Calculated properties

Hf2NiGa [P4/mmm] by hybrid DFT (HSE06) (remark: without LO-TO splitting) → highest phonon wavenumber at q = 0 (without LO–TO splitting) 192 1/cm
tetragonal Ta2Si3C4Ge [I-4m2, #119], -4.5% biaxial strain in the (110) plane by PET-OMat-S (machine-learned potential) (remark: without LO-TO splitting) → highest phonon wavenumber at q = 0 (without LO–TO splitting) 740 1/cm
CuAg2Al [I4/mmm] by DFT-PBEsol (remark: without LO-TO splitting) → highest phonon wavenumber at q = 0 (without LO–TO splitting) 254 1/cm
monoclinic W2Ta3 [C2/m, #12] by DFT-PBEsol (remark: without LO-TO splitting) → highest phonon wavenumber at q = 0 (without LO–TO splitting) 186 1/cm
trigonal AlSbSiS [P3m1, #156] by rev-vdW-DF2 (remark: without LO-TO splitting) → highest phonon wavenumber at q = 0 (without LO–TO splitting) 471 1/cm
rhombohedral SrRuZnH6 [R3m, #160], on the lattice of SrRuCdH6 by PET-OMat-S+D3(BJ) (machine-learned potential) (remark: without LO-TO splitting) → highest phonon wavenumber at q = 0 (without LO–TO splitting) 1836 1/cm
orthorhombic ZnCd3SeTe3 [Pmm2, #25] by DFT-PBEsol (remark: without LO-TO splitting) → highest phonon wavenumber at q = 0 (without LO–TO splitting) 184 1/cm
monoclinic V3GaO8 [Cm, #8], -2.4% uniaxial strain along [010] by DFT (r2SCAN) (remark: without LO-TO splitting) → highest phonon wavenumber at q = 0 (without LO–TO splitting) 939 1/cm
orthorhombic Y4GaAs5 [Imm2, #44] by PET-OMat-S (machine-learned potential) (remark: without LO-TO splitting) → highest phonon wavenumber at q = 0 (without LO–TO splitting) 221 1/cm
orthorhombic gadolinium scandium oxide by SevenNet-l3i5 (machine-learned potential) (remark: without LO-TO splitting) → highest phonon wavenumber at q = 0 (without LO–TO splitting) 634 1/cm [measured: highest zone-centre phonon = 669 cm⁻¹ (single crystal, polarized Raman scattering at room temperature)]
half-Heusler TiPtGe [F-43m], +0.75% uniaxial strain along [110] by DFT (r2SCAN) (remark: without LO-TO splitting) → highest phonon wavenumber at q = 0 (without LO–TO splitting) 248 1/cm
tetragonal Fe8Co2SnSi [I4/mmm, #139] by PET-OMat-S (machine-learned potential) (remark: without LO-TO splitting) → highest phonon wavenumber at q = 0 (without LO–TO splitting) 303 1/cm